Zr2Si3C3Sn2 [R3m] by r2SCAN+rVV10 => average DOS within approximately ±0.2 eV of the Fermi level 0.393 states/eV per atom
cubic BaZrO3 [Pm-3m] by HSEsol => calculated min. direct gap 4.928 eV [experimental value: smallest direct gap 4.89 eV (cubic perovskite, UV-visible transmittance)]
WSeTe, sheet, -2.4% biaxial strain in its plane by PET-MAD-S 1.6 (machine-learned potential) => strain energy Es 11.95 meV/atom, avg. in-plane σ2D (tension > 0) -2.335 N/m
LuSi2TaO8 [I-4m2] by PBE (remark: doubtful: it includes the strain energy of another functional's geometry) => formation energy -3.05 eV atom⁻¹
Zn6B2C3O3 [Pmm2], under 6 GPa pressure by PET-OMat-S (machine-learned potential) => V/N 11.1 Å3/atom
BeZnS2 [R3m], +3% biaxial strain in the (0001) plane by AM05 => V/N 17.6 Å3/atom
cuprite (Cu2O) by r²SCAN => V/N 12.8 Å3/atom [experimental value: volume 12.97 Å³/atom (diffraction)]
GeTe [P63/mmc] by PBE => θD from elastic constants 240.1 K [experimental value: GeTe (R3m): Debye temperature 166 K (calorimetric, from liquid-helium-range heat capacity)]
ordered GaAs0.5Sb0.5 [P3m1] by r²SCAN => calculated band gap 0.00 eV [experimental value: GaAs0.5Sb0.5 (alloy, F-43m): band gap 0.81 eV]
Au2GeS3 [Cc] by SevenNet-0 (machine-learned potential) (remark: doubtful: it relaxed to a cell whose proportions differ from the given one's by over 8%) => V/N 25.1 Å3/atom
K2PtSeS [Pmmm], -2.4% biaxial strain in (001), no Poisson relaxation by PET-OMat-S (machine-learned potential) => minimum optical phonon frequency ω_min at the Γ point (imaginary modes negative) 33.68 1/cm
W2Ta3 [Fmmm], uniaxial strain ε = -3% along [100] by r²SCAN => longest W bond length in the first coordination shell 3.267 angstrom, ⟨ε⊥⟩ 1.122 %